Calculated properties

When Au1 In1 Te4 Zn2 [#82] is calculated with r²SCAN, the lattice thermal conductivity κa at room temperature from r2SCAN BTE calculations is 1.04 W m⁻¹ K⁻¹, the κL along b at room temperature (r2SCAN, phonon BTE) is 1.04 W m⁻¹ K⁻¹, the lattice thermal conductivity along the c axis at room temperature (BTE, r2SCAN) is 0.91 W m⁻¹ K⁻¹, the cutoff MFP giving half of the total lattice thermal conductivity at room temperature by the BTE with the r2SCAN meta-GGA is 17.1 nm, the r2SCAN-BTE orientationally averaged lattice thermal conductivity at room temperature in the isotopically pure limit is 1.01 W m⁻¹ K⁻¹ and the τ_4ph⁻¹/τ_tot⁻¹ for heat-carrying modes (r2SCAN-BTE, T = 300 K) is 30.3 %.
When Ag3 As4 Cs1 Hg2 Se10 Sn1 Te2 [#5] is calculated with r²SCAN+rVV10, the lattice thermal conductivity κa at room temperature from r2SCAN BTE calculations is 0.21 W m⁻¹ K⁻¹, the κL along b at room temperature (r2SCAN, phonon BTE) is 0.21 W m⁻¹ K⁻¹, the lattice thermal conductivity along the c axis at room temperature (BTE, r2SCAN) is 0.25 W m⁻¹ K⁻¹, the cutoff MFP giving half of the total lattice thermal conductivity at room temperature by the BTE with the r2SCAN meta-GGA is 3.3 nm, the r2SCAN-BTE orientationally averaged lattice thermal conductivity at room temperature in the isotopically pure limit is 0.22 W m⁻¹ K⁻¹ and the τ_4ph⁻¹/τ_tot⁻¹ for heat-carrying modes (r2SCAN-BTE, T = 300 K) is 25.0 %.
We ran r²SCAN on B3 Bi1 C3 Pd1 Sc2 [#143] (remark: without scattering by electrons) and found that its lattice thermal conductivity κa at room temperature from r2SCAN BTE calculations is 28.18 W m⁻¹ K⁻¹, its κL along b at room temperature (r2SCAN, phonon BTE) is 28.18 W m⁻¹ K⁻¹, its lattice thermal conductivity along the c axis at room temperature (BTE, r2SCAN) is 1.02 W m⁻¹ K⁻¹, its r2SCAN-BTE orientationally averaged lattice thermal conductivity at room temperature in the isotopically pure limit is 24.17 W m⁻¹ K⁻¹ and its phonon thermal conductivity κph in the direction where it is highest, from the Boltzmann equation with r2SCAN at room temperature is 28.18 W m⁻¹ K⁻¹.
We ran r²SCAN+rVV10 on goethite (FeO(OH)) (remark: without scattering by spins) and found that its lattice thermal conductivity κa at room temperature from r2SCAN BTE calculations is 9.55 W m⁻¹ K⁻¹, its κL along b at room temperature (r2SCAN, phonon BTE) is 18.56 W m⁻¹ K⁻¹, its lattice thermal conductivity along the c axis at room temperature (BTE, r2SCAN) is 10.59 W m⁻¹ K⁻¹, its r2SCAN-BTE orientationally averaged lattice thermal conductivity at room temperature in the isotopically pure limit is 12.94 W m⁻¹ K⁻¹ and its phonon thermal conductivity κph in the direction where it is highest, from the Boltzmann equation with r2SCAN at room temperature is 18.56 W m⁻¹ K⁻¹. In the lab, it shows a thermal conductivity of 2.91 W/(m K) (goethite, polycrystal, 298 K).
We ran r²SCAN on As2 Cu1 Y1 Zn1 [#156] and found that its lattice thermal conductivity κa at room temperature from r2SCAN BTE calculations is 4.14 W m⁻¹ K⁻¹, its κL along b at room temperature (r2SCAN, phonon BTE) is 4.14 W m⁻¹ K⁻¹, its lattice thermal conductivity along the c axis at room temperature (BTE, r2SCAN) is 1.50 W m⁻¹ K⁻¹, its cutoff MFP giving half of the total lattice thermal conductivity at room temperature by the BTE with the r2SCAN meta-GGA is 31.8 nm, its r2SCAN-BTE orientationally averaged lattice thermal conductivity at room temperature in the isotopically pure limit is 3.27 W m⁻¹ K⁻¹ and its τ_4ph⁻¹/τ_tot⁻¹ for heat-carrying modes (r2SCAN-BTE, T = 300 K) is 19.2 %.
When AgIn5Te8 [P-42m] is calculated with r²SCAN+rVV10, the lattice thermal conductivity κa at room temperature from r2SCAN BTE calculations is 2.19 W m⁻¹ K⁻¹, the κL along b at room temperature (r2SCAN, phonon BTE) is 2.19 W m⁻¹ K⁻¹, the lattice thermal conductivity along the c axis at room temperature (BTE, r2SCAN) is 1.06 W m⁻¹ K⁻¹, the cutoff MFP giving half of the total lattice thermal conductivity at room temperature by the BTE with the r2SCAN meta-GGA is 32.4 nm, the r2SCAN-BTE orientationally averaged lattice thermal conductivity at room temperature in the isotopically pure limit is 1.83 W m⁻¹ K⁻¹ and the τ_4ph⁻¹/τ_tot⁻¹ for heat-carrying modes (r2SCAN-BTE, T = 300 K) is 17.2 %. Experimentally, it has a thermal conductivity of 1.08 W/(m K) (polycrystal, 295 K, laser flash).
We ran r²SCAN on Cu2ZnSiTe3S [Cm] and found that its lattice thermal conductivity κa at room temperature from r2SCAN BTE calculations is 6.06 W m⁻¹ K⁻¹, its κL along b at room temperature (r2SCAN, phonon BTE) is 6.51 W m⁻¹ K⁻¹, its lattice thermal conductivity along the c axis at room temperature (BTE, r2SCAN) is 5.89 W m⁻¹ K⁻¹, its cutoff MFP giving half of the total lattice thermal conductivity at room temperature by the BTE with the r2SCAN meta-GGA is 113.1 nm, its r2SCAN-BTE orientationally averaged lattice thermal conductivity at room temperature in the isotopically pure limit is 6.17 W m⁻¹ K⁻¹ and its τ_4ph⁻¹/τ_tot⁻¹ for heat-carrying modes (r2SCAN-BTE, T = 300 K) is 11.7 %.
When BeB2O4 [P21/c] is calculated with r²SCAN, the lattice thermal conductivity κa at room temperature from r2SCAN BTE calculations is 91.75 W m⁻¹ K⁻¹, the κL along b at room temperature (r2SCAN, phonon BTE) is 102.35 W m⁻¹ K⁻¹, the lattice thermal conductivity along the c axis at room temperature (BTE, r2SCAN) is 132.40 W m⁻¹ K⁻¹, the cutoff MFP giving half of the total lattice thermal conductivity at room temperature by the BTE with the r2SCAN meta-GGA is 189.5 nm, the r2SCAN-BTE orientationally averaged lattice thermal conductivity at room temperature in the isotopically pure limit is 111.26 W m⁻¹ K⁻¹ and the τ_4ph⁻¹/τ_tot⁻¹ for heat-carrying modes (r2SCAN-BTE, T = 300 K) is 1.3 %.
When Mg3 Nb2 O8 [#12] is calculated with r²SCAN, the lattice thermal conductivity κa at room temperature from r2SCAN BTE calculations is 11.31 W m⁻¹ K⁻¹, the κL along b at room temperature (r2SCAN, phonon BTE) is 10.85 W m⁻¹ K⁻¹, the lattice thermal conductivity along the c axis at room temperature (BTE, r2SCAN) is 10.52 W m⁻¹ K⁻¹, the cutoff MFP giving half of the total lattice thermal conductivity at room temperature by the BTE with the r2SCAN meta-GGA is 54.4 nm, the r2SCAN-BTE orientationally averaged lattice thermal conductivity at room temperature in the isotopically pure limit is 10.73 W m⁻¹ K⁻¹ and the τ_4ph⁻¹/τ_tot⁻¹ for heat-carrying modes (r2SCAN-BTE, T = 300 K) is 2.9 %.
When Ca3SiO [Pnma] is calculated with r²SCAN, the lattice thermal conductivity κa at room temperature from r2SCAN BTE calculations is 3.35 W m⁻¹ K⁻¹, the κL along b at room temperature (r2SCAN, phonon BTE) is 3.42 W m⁻¹ K⁻¹, the lattice thermal conductivity along the c axis at room temperature (BTE, r2SCAN) is 3.62 W m⁻¹ K⁻¹, the cutoff MFP giving half of the total lattice thermal conductivity at room temperature by the BTE with the r2SCAN meta-GGA is 4.8 nm, the r2SCAN-BTE orientationally averaged lattice thermal conductivity at room temperature in the isotopically pure limit is 3.52 W m⁻¹ K⁻¹ and the τ_4ph⁻¹/τ_tot⁻¹ for heat-carrying modes (r2SCAN-BTE, T = 300 K) is 16.2 %.
We ran r²SCAN on Co1 Ru3 Sb9 Te3 [#146] and found that its lattice thermal conductivity κa at room temperature from r2SCAN BTE calculations is 9.59 W m⁻¹ K⁻¹, its κL along b at room temperature (r2SCAN, phonon BTE) is 9.59 W m⁻¹ K⁻¹, its lattice thermal conductivity along the c axis at room temperature (BTE, r2SCAN) is 10.83 W m⁻¹ K⁻¹, its cutoff MFP giving half of the total lattice thermal conductivity at room temperature by the BTE with the r2SCAN meta-GGA is 184.9 nm, its r2SCAN-BTE orientationally averaged lattice thermal conductivity at room temperature in the isotopically pure limit is 10.18 W m⁻¹ K⁻¹ and its τ_4ph⁻¹/τ_tot⁻¹ for heat-carrying modes (r2SCAN-BTE, T = 300 K) is 2.7 %.
We ran r²SCAN+D4 on alpha-MoO3 and found that its lattice thermal conductivity κa at room temperature from r2SCAN BTE calculations is 2.11 W m⁻¹ K⁻¹, its κL along b at room temperature (r2SCAN, phonon BTE) is 11.30 W m⁻¹ K⁻¹, its lattice thermal conductivity along the c axis at room temperature (BTE, r2SCAN) is 9.31 W m⁻¹ K⁻¹, its τ_4ph⁻¹/τ_tot⁻¹ for heat-carrying modes (r2SCAN-BTE, T = 300 K) is 11.8 %, its cutoff MFP giving half of the total lattice thermal conductivity at room temperature by the BTE with the r2SCAN meta-GGA is 13.8 nm and its r2SCAN-BTE orientationally averaged lattice thermal conductivity at room temperature in the isotopically pure limit is 7.65 W m⁻¹ K⁻¹.
When B1 Co1 O3 [#15] is calculated with r²SCAN, the lattice thermal conductivity κa at room temperature from r2SCAN BTE calculations is 57.09 W m⁻¹ K⁻¹, the κL along b at room temperature (r2SCAN, phonon BTE) is 66.22 W m⁻¹ K⁻¹, the lattice thermal conductivity along the c axis at room temperature (BTE, r2SCAN) is 85.56 W m⁻¹ K⁻¹, the cutoff MFP giving half of the total lattice thermal conductivity at room temperature by the BTE with the r2SCAN meta-GGA is 165.0 nm, the r2SCAN-BTE orientationally averaged lattice thermal conductivity at room temperature in the isotopically pure limit is 70.75 W m⁻¹ K⁻¹ and the τ_4ph⁻¹/τ_tot⁻¹ for heat-carrying modes (r2SCAN-BTE, T = 300 K) is 1.0 %.
We ran r²SCAN on Dy2 O2 S1 [#164] and found that its lattice thermal conductivity κa at room temperature from r2SCAN BTE calculations is 17.79 W m⁻¹ K⁻¹, its κL along b at room temperature (r2SCAN, phonon BTE) is 17.79 W m⁻¹ K⁻¹, its lattice thermal conductivity along the c axis at room temperature (BTE, r2SCAN) is 12.05 W m⁻¹ K⁻¹, its cutoff MFP giving half of the total lattice thermal conductivity at room temperature by the BTE with the r2SCAN meta-GGA is 61.9 nm, its r2SCAN-BTE orientationally averaged lattice thermal conductivity at room temperature in the isotopically pure limit is 16.04 W m⁻¹ K⁻¹ and its τ_4ph⁻¹/τ_tot⁻¹ for heat-carrying modes (r2SCAN-BTE, T = 300 K) is 4.0 %.
When KLa2Ga3Ge5As4O2 [P2/m] is calculated with r²SCAN, the lattice thermal conductivity κa at room temperature from r2SCAN BTE calculations is 8.22 W m⁻¹ K⁻¹, the κL along b at room temperature (r2SCAN, phonon BTE) is 8.85 W m⁻¹ K⁻¹, the lattice thermal conductivity along the c axis at room temperature (BTE, r2SCAN) is 2.07 W m⁻¹ K⁻¹, the cutoff MFP giving half of the total lattice thermal conductivity at room temperature by the BTE with the r2SCAN meta-GGA is 35.5 nm, the r2SCAN-BTE orientationally averaged lattice thermal conductivity at room temperature in the isotopically pure limit is 6.52 W m⁻¹ K⁻¹ and the τ_4ph⁻¹/τ_tot⁻¹ for heat-carrying modes (r2SCAN-BTE, T = 300 K) is 7.6 %.
When Cs2 Hg2 Sb4 Sn1 Zn1 [#156] is calculated with r²SCAN (remark: without scattering by electrons; metallic, and in good metals electrons carry most of the heat; the lattice part leaves out scattering by electrons, so may be too high), the lattice thermal conductivity κa at room temperature from r2SCAN BTE calculations is 0.97 W m⁻¹ K⁻¹, the κL along b at room temperature (r2SCAN, phonon BTE) is 0.97 W m⁻¹ K⁻¹, the lattice thermal conductivity along the c axis at room temperature (BTE, r2SCAN) is 0.24 W m⁻¹ K⁻¹, the r2SCAN-BTE orientationally averaged lattice thermal conductivity at room temperature in the isotopically pure limit is 0.73 W m⁻¹ K⁻¹ and the phonon thermal conductivity κph in the direction where it is highest, from the Boltzmann equation with r2SCAN at room temperature is 0.97 W m⁻¹ K⁻¹.
When Ba1 Ca1 O12 Sn2 Te2 [#4] is calculated with r²SCAN, the lattice thermal conductivity κa at room temperature from r2SCAN BTE calculations is 4.02 W m⁻¹ K⁻¹, the κL along b at room temperature (r2SCAN, phonon BTE) is 5.68 W m⁻¹ K⁻¹, the lattice thermal conductivity along the c axis at room temperature (BTE, r2SCAN) is 3.89 W m⁻¹ K⁻¹, the cutoff MFP giving half of the total lattice thermal conductivity at room temperature by the BTE with the r2SCAN meta-GGA is 41.1 nm, the r2SCAN-BTE orientationally averaged lattice thermal conductivity at room temperature in the isotopically pure limit is 4.56 W m⁻¹ K⁻¹ and the τ_4ph⁻¹/τ_tot⁻¹ for heat-carrying modes (r2SCAN-BTE, T = 300 K) is 3.6 %.
When wurtzite-derived MgGeN2 is calculated with r²SCAN, the lattice thermal conductivity κa at room temperature from r2SCAN BTE calculations is 62.50 W m⁻¹ K⁻¹, the κL along b at room temperature (r2SCAN, phonon BTE) is 66.06 W m⁻¹ K⁻¹, the lattice thermal conductivity along the c axis at room temperature (BTE, r2SCAN) is 67.64 W m⁻¹ K⁻¹, the cutoff MFP giving half of the total lattice thermal conductivity at room temperature by the BTE with the r2SCAN meta-GGA is 279.5 nm, the r2SCAN-BTE orientationally averaged lattice thermal conductivity at room temperature in the isotopically pure limit is 72.20 W m⁻¹ K⁻¹ and the τ_4ph⁻¹/τ_tot⁻¹ for heat-carrying modes (r2SCAN-BTE, T = 300 K) is 1.9 %.
When CaSb2Te4 [R-3m] is calculated with r²SCAN+rVV10, the lattice thermal conductivity κa at room temperature from r2SCAN BTE calculations is 2.69 W m⁻¹ K⁻¹, the κL along b at room temperature (r2SCAN, phonon BTE) is 2.69 W m⁻¹ K⁻¹, the lattice thermal conductivity along the c axis at room temperature (BTE, r2SCAN) is 0.90 W m⁻¹ K⁻¹, the cutoff MFP giving half of the total lattice thermal conductivity at room temperature by the BTE with the r2SCAN meta-GGA is 19.5 nm, the r2SCAN-BTE orientationally averaged lattice thermal conductivity at room temperature in the isotopically pure limit is 2.11 W m⁻¹ K⁻¹ and the τ_4ph⁻¹/τ_tot⁻¹ for heat-carrying modes (r2SCAN-BTE, T = 300 K) is 10.1 %.
We ran r²SCAN on SnGe2O6 [P321] and found that its lattice thermal conductivity κa at room temperature from r2SCAN BTE calculations is 18.00 W m⁻¹ K⁻¹, its κL along b at room temperature (r2SCAN, phonon BTE) is 18.00 W m⁻¹ K⁻¹, its lattice thermal conductivity along the c axis at room temperature (BTE, r2SCAN) is 19.25 W m⁻¹ K⁻¹, its cutoff MFP giving half of the total lattice thermal conductivity at room temperature by the BTE with the r2SCAN meta-GGA is 137.5 nm, its r2SCAN-BTE orientationally averaged lattice thermal conductivity at room temperature in the isotopically pure limit is 18.90 W m⁻¹ K⁻¹ and its τ_4ph⁻¹/τ_tot⁻¹ for heat-carrying modes (r2SCAN-BTE, T = 300 K) is 1.7 %.
When As1 Cd1 Sb1 Zn1 [#29] is calculated with r²SCAN, the lattice thermal conductivity κa at room temperature from r2SCAN BTE calculations is 1.12 W m⁻¹ K⁻¹, the κL along b at room temperature (r2SCAN, phonon BTE) is 1.24 W m⁻¹ K⁻¹, the lattice thermal conductivity along the c axis at room temperature (BTE, r2SCAN) is 1.25 W m⁻¹ K⁻¹, the cutoff MFP giving half of the total lattice thermal conductivity at room temperature by the BTE with the r2SCAN meta-GGA is 54.4 nm, the r2SCAN-BTE orientationally averaged lattice thermal conductivity at room temperature in the isotopically pure limit is 1.21 W m⁻¹ K⁻¹ and the τ_4ph⁻¹/τ_tot⁻¹ for heat-carrying modes (r2SCAN-BTE, T = 300 K) is 8.8 %.
We ran r²SCAN on Ca1 K1 Na1 S4 Si1 [#9] and found that its lattice thermal conductivity κa at room temperature from r2SCAN BTE calculations is 1.49 W m⁻¹ K⁻¹, its κL along b at room temperature (r2SCAN, phonon BTE) is 1.50 W m⁻¹ K⁻¹, its lattice thermal conductivity along the c axis at room temperature (BTE, r2SCAN) is 1.25 W m⁻¹ K⁻¹, its cutoff MFP giving half of the total lattice thermal conductivity at room temperature by the BTE with the r2SCAN meta-GGA is 17.0 nm, its r2SCAN-BTE orientationally averaged lattice thermal conductivity at room temperature in the isotopically pure limit is 1.54 W m⁻¹ K⁻¹ and its τ_4ph⁻¹/τ_tot⁻¹ for heat-carrying modes (r2SCAN-BTE, T = 300 K) is 9.6 %.
When ferroelectric orthorhombic ZrO2 is calculated with r²SCAN, the lattice thermal conductivity κa at room temperature from r2SCAN BTE calculations is 8.21 W m⁻¹ K⁻¹, the κL along b at room temperature (r2SCAN, phonon BTE) is 7.78 W m⁻¹ K⁻¹, the lattice thermal conductivity along the c axis at room temperature (BTE, r2SCAN) is 9.73 W m⁻¹ K⁻¹, the cutoff MFP giving half of the total lattice thermal conductivity at room temperature by the BTE with the r2SCAN meta-GGA is 31.1 nm, the r2SCAN-BTE orientationally averaged lattice thermal conductivity at room temperature in the isotopically pure limit is 8.66 W m⁻¹ K⁻¹ and the τ_4ph⁻¹/τ_tot⁻¹ for heat-carrying modes (r2SCAN-BTE, T = 300 K) is 2.6 %. In experiments on ZrO2 (phase not stated), the thermal conductivity is 2 W/(m K) (ceramic, stabilised).
We ran r²SCAN+rVV10 on InGa2N3 [Cmc21] and found that its lattice thermal conductivity κa at room temperature from r2SCAN BTE calculations is 64.16 W m⁻¹ K⁻¹, its κL along b at room temperature (r2SCAN, phonon BTE) is 68.65 W m⁻¹ K⁻¹, its lattice thermal conductivity along the c axis at room temperature (BTE, r2SCAN) is 70.80 W m⁻¹ K⁻¹, its cutoff MFP giving half of the total lattice thermal conductivity at room temperature by the BTE with the r2SCAN meta-GGA is 419.5 nm, its r2SCAN-BTE orientationally averaged lattice thermal conductivity at room temperature in the isotopically pure limit is 71.85 W m⁻¹ K⁻¹ and its τ_4ph⁻¹/τ_tot⁻¹ for heat-carrying modes (r2SCAN-BTE, T = 300 K) is 3.5 %.